Calculated properties

[PBEsol] CdHgZn2S4 (P3m1), -1.2% biaxial strain in the (0001) plane (remark: without LO-TO splitting): highest optical phonon frequency at Γ = 339 1/cm
[PET-OMat-S (machine-learned potential)] Au2PdInSn4 (No. 10) (remark: without LO-TO splitting): highest optical phonon frequency at Γ = 179 1/cm
[PBEsol] ScBi2InO6 (No. 148) (remark: without LO-TO splitting): highest optical phonon frequency at Γ = 636 1/cm
[optB88-vdW] 2H-tungsten(IV) selenide, +2% biaxial strain parallel to (0001) (remark: without LO-TO splitting): highest optical phonon frequency at Γ = 289 1/cm [measured: unstrained WSe2 (P63/mmc): highest zone-centre phonon = 310 cm⁻¹ (resonant Raman scattering)]
[PET-MAD-S 1.6 (machine-learned potential)] α-trimagnesium dibismuthide (No. 164) (remark: without LO-TO splitting): highest optical phonon frequency at Γ = 230 1/cm
[LDA] MgZnSe2 (No. 160), +1.5% biaxial strain parallel to (0001) (remark: without LO-TO splitting): highest optical phonon frequency at Γ = 296 1/cm
[PBEsol] SrGeCO (No. 156) (remark: without LO-TO splitting): highest optical phonon frequency at Γ = 544 1/cm
[PBEsol] KLaNBr (No. 160) (remark: without LO-TO splitting): highest optical phonon frequency at Γ = 370 1/cm